r2SCAN+rVV10 predicts that RuCdIn2 (P42/mnm) has a shear modulus G of 37 GPa and a modulus of elasticity in tension of 99 GPa.
r2SCAN meta-GGA gives La5IrSb2 (Pnma) an average volume per atom of 32 Å³ per atom.
r2SCAN meta-GGA gives the (211) surface of Zr2RuOs (Fm-3m) a surface energy of 2.6 J m⁻².
r2SCAN meta-GGA gives the (201) CoV$_{6}$Si surface (Pm$\bar{3}$, no. 200) (non-spin-polarized) a surface energy of 2.9 J m⁻².
r2SCAN meta-GGA predicts that the (201) surface of Ca3Pd6Bi5 (Pmmn) has a surface energy of 0.7 J m⁻².
r2SCAN meta-GGA gives Zn$_{3}$Rh$_{4}$W (P4/mmm, no. 123) an average volume per atom of 14 Å³ per atom.
r2SCAN+rVV10 predicts that NiTaRb$_{2}$S$_{4}$ (C2/c, no. 15) (remark: the magnetic order is undecided) has a site magnetic moment (max.) of 0.84 μ_B, a magnetization of 0.05 T and an energy by which FM order is favored over the best competing order of 0.0 meV per magnetic atom.
r2SCAN meta-GGA predicts that Sr2Au3Cd5 (Ibam) has an average volume per atom of 25 Å³ per atom.
r2SCAN meta-GGA gives Pb$_{3}$O$_{4}$ (Pbam, no. 55) a computed energy gap of 1.4 eV. When Pb3O4 (red lead, P42/mbc) is measured, the band gap is 2.14 eV.
HSEsol predicts that CuY$_{3}$SiS$_{7}$ (P6$_{3}$, no. 173) has a computed smallest valence-to-conduction band separation at the same k-point of 2.83 eV, a computed band gap with SOC of 2.58 eV, a theoretical density of 4.16 g cm⁻³ and a decomposition energy ΔE$_{d}$ (compound minus competing phases) of -40 meV atom⁻¹. As measured, it has a density of 4.069 g/cm³ (hexagonal, X-ray density).
HSE06 hybrid DFT predicts that MgSrP$_{2}$O$_{7}$ (P2$_{1}$/c, no. 14) has an average volume per atom of 13 Å³ per atom. In the lab, it shows a volume of 12.72 Å³/atom (293 K, diffraction).
r2SCAN+U+rVV10 gives TlFeMo2O8 (Pnma, #62) a theoretical density of 5.43 g cm⁻³ and a decomposition energy ΔE$_{d}$ (compound minus competing phases) of 11 meV atom⁻¹.